HSE gives a neutral Ta interstitial in Cu3TaS3Te (R3m) (32-atom cell) a calculated widest gap near the Fermi level of 0.679 eV, a calculated gap between filled and empty levels of 0.661 eV, a net spin moment of the cell of 1 μB and a largest spin moment on one atom of 0.461 μB. HSEsol gives a neutral Pt monovacancy (V_Pt) in β-PtO2 (24-atom cell) (remark: doubtful: the moment doesn't fit the electron count, so bands are partly filled on this k-mesh) a calculated widest gap near the Fermi level of 0.323 eV, a calculated gap between filled and empty levels of 0.000 eV, a net spin moment of the cell of 3.246 μB and a largest spin moment on one atom of 0.533 μB. In experiments on PtO2 (P-3m1), the band gap is 1.8 eV (nanostructure, quoted from Jin et al.). DD-PBE0 predicts that tetragonal La2 Nb1 O5 (I4/m, tetragonal) has a calculated widest gap near the Fermi level of 2.783 eV and a calculated gap between filled and empty levels of 2.783 eV. HSE predicts that monoclinic Ge1 I4 Pb1 (C2/m, monoclinic) has a calculated widest gap near the Fermi level of 2.738 eV and a calculated gap between filled and empty levels of 2.738 eV. HSE predicts that rhombohedral Cs3 P1 S3 (R3m, rhombohedral) has a calculated widest gap near the Fermi level of 3.311 eV and a calculated gap between filled and empty levels of 3.311 eV. HSE gives a N substitutional on O (N_O) (site 1 of 4) in monoclinic Cd1 O7 Zn6 (C2, monoclinic) (14.3% N) a calculated widest gap near the Fermi level of 1.275 eV, a calculated gap between filled and empty levels of 1.275 eV, a net spin moment of the cell of 1 μB and a largest spin moment on one atom of 0.623 μB. LDA gives a neutral Cd monovacancy (V_Cd) (site 3 of 3) in trigonal Cd3 Hg1 Te6 Zn2 (P3m1, trigonal) (36-atom cell) (remark: doubtful) a calculated widest gap near the Fermi level of 0.328 eV. HSE gives a Cl substitutional on O (Cl_O) (site 3 of 3) in monoclinic Fe1 Na1 O8 Se2 (C2/m, monoclinic) (1 in 24) a calculated widest gap near the Fermi level of 1.685 eV, a calculated gap between filled and empty levels of 0.435 eV, a net spin moment of the cell of 14 μB and a largest spin moment on one atom of 4.182 μB.